compound & symmetry & functional & result & expt. \\
\hline
orthorhombic magnesium metasilicate & Pbcn, no. 60 & r²SCAN & high-frequency dielectric constant 2.68; lowest optical phonon frequency at Γ 78 cm^-1; highest zone-centre phonon wavenumber with the longitudinal-optical (LO) correction 1158 cm^-1 & MgSiO3 (Pbca): electronic permittivity 2.69 (along b, 60 K, polarised infrared reflectance) \\
tetragonal LiGa$_2$Al & P4/mmm, no. 123 & r²SCAN & E$_{form}$ -0.1 eV atom⁻¹ & - \\
Si9Sb & I-4m2 & r2SCAN+rVV10 & V/N 21 A^3/atom & - \\
trigonal Ba$_4$Hg$_2$Te$_3$ & P$\bar{3}$m1, no. 164 & r2SCAN+rVV10, for the best-conducting or the mean polarisation & interband onset energy (interband ε₂ = 1, best-conducting or average polarisation) 0.40 eV; ħω_p of the lowest plasmon (most conductive polarisation or polarisation average) 10.38 eV & - \\
CsRbAu & C2/m & r²SCAN & V/N 58 A^3/atom & - \\
tetragonal Tm$_4$PdCuHg$_2$ & P4/mmm, no. 123 & a learned potential, Reuss's bound at 300 K, on a structure that the potential relaxed and DFT didn't & Reuss bulk modulus at 300 K from a machine-learning interatomic potential 78.6 GPa & - \\
orthorhombic LiOH·H$_2$O & Pma2, no. 28 & rev-vdW-DF2 & crystal density 1.61 g/cm3 & LiOH(H2O) (C2/m): density 1.51 g/cm³ (293 K) \\
tetragonal MgPt$_2$ZnSn$_2$ & P$\bar{4}$m2, no. 115 & r2SCAN+rVV10 & crystal density 9.96 g/cm3; energy above the convex hull of competing phases 17 meV/atom; E$_{coh}$ per atom 4.38 eV atom⁻¹; Fermi-level density of states 0.37 per eV per atom & - \\
LaCoH3 & Pm-3m & r²SCAN & V/N 10 A^3/atom & - \\
hexagonal Li$_4$Be$_2$GeSi & P$\bar{6}$m2, no. 187 & r2SCAN with the coupling to phonons & γ (r2SCAN) 2.04 mJ/(mol K²) & - \\
hexagonal titanium(III) nitride & P6$_3$/mmc, no. 194 & GGA-PBEsol & net magnetic moment μ 0.0 μ_B/atom & - \\
orthorhombic InGeP & Imm2, no. 44 & r²SCAN & crystal density 4.88 g/cm3; E$_{coh}$ per atom 3.41 eV atom⁻¹ & - \\